| Formula | Space group | Case | Method | Remark | Volume [Å³/atom] | lab value |
|---|---|---|---|---|---|---|
| RbSc2Br7 | Cmmm | - | PET-MAD-S 1.6 (machine-learned potential) | - | 31.8 | - |
| tetragonal Nb2VZn | #123 | - | r2SCAN | - | 15.8 | - |
| Zr6InGa2N3 | C2/m | - | r2SCAN | - | 16.6 | - |
| Ga2AlAsSb2 | P3m1 | - | MS-PBEl | - | 27.5 | - |
| rhombohedral Na2HfTeO6 | #148 | - | MACE-MPA-0 (machine-learned potential) | - | 12.3 | - |
| Sr3PdAs4 | Immm | +1.2% biaxial strain in the (001) plane | HSE12s | - | 27.6 | - |
| monoclinic Sc2InAl2N5 | #12 | - | SCAN+rVV10 | - | 10.4 | - |
| monoclinic YGaN2 | #10 | - | r2SCAN0 | - | 12.0 | - |
| monoclinic PbCl2 | #11 | - | SevenNet-l3i5 (machine-learned potential) | - | 30.8 | PbCl2 (Pnma): volume = 25.91 Å³/atom (diffraction) |
| hexagonal TaIr3 | #194 | - | SevenNet-0 (machine-learned potential) | - | 15.2 | TaIr3 (Pm-3m): volume = 14.67 Å³/atom (diffraction) |
| rhombohedral In3Al2P2As3 | #160 | (0001) biaxial strain, ε = -0.5% | B3LYP | - | 25.9 | - |
| orthorhombic KHg2InSe4 | #23 | - | r2SCAN+rVV10 | - | 30.0 | - |
| GeNb2SiSb2 | P-4m2 | - | HSE06 | - | 18.4 | - |
| fluorite-type NiSi2 | - | - | GFN1-xTB (tight binding) | - | 14.9 | volume = 13.17 Å³/atom (diffraction) |
| monoclinic YHTeSe | #6 | - | HSE06+D3 | - | 27.6 | - |
| orthorhombic CsCoS2 | #71 | uniaxial [001] strain of -2.4% | MACE-MPA-0 (machine-learned potential) | doubtful: it relaxed to a cell whose proportions differ from the given one's by over 8% | 27.7 | - |